Calculated properties

crystal & space group & case & theory & remark & result & experiment \\
\hline
CaBiAsO₆ & P312 & - & r2SCAN+D3(BJ) & - & formation energy -1.72 eV per atom & - \\
YInSi₂O₇ & C2 & - & PBEsol & - & electron effective mass 0.46 electron masses & - \\
LiBF4 & Cmcm & - & r2SCAN-L & doubtful: it includes the strain energy of another functional's geometry & formation energy -2.97 eV per atom & LiBF4 (P3121): formation enthalpy = -1839 kJ/mol (298 K, reaction calorimetry) \\
KTlO & R-3m & - & DD-RSH-CAM & - & calculated smallest direct gap 2.918 eV & - \\
γ′-Ni3Al & Pm-3m & +0.8% biaxial strain in the (001) plane & MS0 & - & magnetic moment 0.25 μB per atom & unstrained Ni3Al (L12, Pm-3m): saturation moment per atom = 0.0575 μB \\
NbAu₂ & P6/mmm & under 12 GPa & r2SCAN & - & volume 16.3 Å³ per atom & NbAu2 (P6/mmm) at ambient pressure: volume = 16.89 Å³/atom (diffraction) \\
Sr₂ZrTiO₆ & Pm & - & MACE-MPA-0 (machine-learned potential) & - & formation energy -3.29 eV per atom & - \\
Ag6Si & C2/m & - & rev-vdW-DF2 & doubtful: it includes the strain energy of another functional's geometry & formation energy 0.09 eV per atom & - \\
SbRh₃ & Pm-3m & - & HISS & - & lowest optical phonon at the zone centre (negative if imaginary) 130.4 cm⁻¹ & - \\
RbMg₄P₂As & P4/mmm & uniaxial [100] strain of +1.2% & HSE06 & - & calculated smallest direct gap 2.125 eV; energy relative to the unstrained cell 0.971 meV/atom; uniaxial stress, positive in tension 1.025 GPa & - \\
Ti3WN2 & Imma & - & r2SCAN & - & volume 12.2 Å³ per atom & - \\
V₃Mn₂Pd & P4/mmm & - & PBEsol & - & density of states within about 0.4 eV of the Fermi level 0.786 states/eV per atom; highest zone-centre vibration of the computed cell 352.6 cm⁻¹ & - \\
Pt₃Zn & I4/mmm & - & r2SCAN & - & resistivity times mean free path, ρλ (along c) 13.85 10⁻¹⁶ Ω m² & - \\
Zr₂TiAu & P4/mmm & - & HSE06 & - & lowest optical phonon at the zone centre (negative if imaginary) 90.62 cm⁻¹ & - \\
Rb₂Ag₂TiSe₄ & C222 & - & PBEsol & - & volume 27.8 Å³ per atom & - \\
wurtzite GaP & - & under biaxial strain of -0.75% in the (10-10) plane & M06-SX & - & calculated band gap 2.15 eV & GaP (wurtzite, P63mc): band gap = 2.13 eV (nanostructure, 4 K) \\
La₇In & Fm-3m & uniaxial [110] strain of +1.5% & r2SCAN & - & volume 34.3 Å³ per atom & - \\
Ga₂AlPSb₂ & Imm2 & - & GW (G₀W₀@r2SCAN) & - & calculated smallest direct gap 1.067 eV & - \\
Au₂CdZn₃AlGaS₈ & P1 & - & r2SCAN & - & shear modulus (Hill average) 23.43 GPa; Young's modulus (Hill average) 61.95 GPa; Poisson's ratio (Hill average) 0.322; longitudinal speed of sound in a polycrystal 4.152 km/s; transverse speed of sound in a polycrystal 2.127 km/s & - \\
HfPdGe & F-43m & - & AM05 & - & volume 18.5 Å³ per atom & - \\
rock-salt InSe & Fm-3m & - & r2SCAN & - & volume 25.2 Å³ per atom & - \\
LaCuNiGe₂ & I-4m2 & - & optB88-vdW & - & density of states within about 0.2 eV of the Fermi level 0.463 states/eV per atom & - \\
GaSb & R-3m & +2% [0001] uniaxial strain, lateral dimensions fixed & r2SCAN+D3(BJ) & doubtful: the gap is so narrow that the bands may be crossed or inverted & calculated band gap 0.06 eV & unstrained GaSb (zinc blende, F-43m): band gap = 0.72 eV (300 K, optical absorption) \\
CsRb₃Mg₄Bi₄ & I4mm & - & MACE-MPA-0 (machine-learned potential) & - & formation energy -0.46 eV per atom & - \\